Simulation summary

With hybrid DFT (HSE06), we obtain for Sc$_2$SbSe (11$\bar{2}$0) (#187) (7.9 Å film) (remark: doubtful: it includes the strain energy of another functional's geometry) a specific surface energy of 0.92 J m⁻².
Calculations on magnesium metagermanate (MgGeO$_3$) (#11) with HSE06+D3 yield a computed band gap of 5.20 eV. As measured, MgGeO3 (Pbca) has an optical gap of 5.68 eV (polycrystal, 295 K, diffuse reflectance).
With hybrid DFT (HSE06), we obtain for S substituting for O in NaBa2O6I (I4/mmm) (1 in 18) a computed largest gap near E$_F$ of 3.269 eV and a computed gap between the highest occupied and lowest unoccupied levels of 3.269 eV.
With PBEsol+U, we obtain for Ba substituting for Cs (18-fold site) in Cs6Fe2O5 (Cm) (1 in 12) a computed largest gap near E$_F$ of 1.685 eV and a computed gap between the highest occupied and lowest unoccupied levels of 0.000 eV.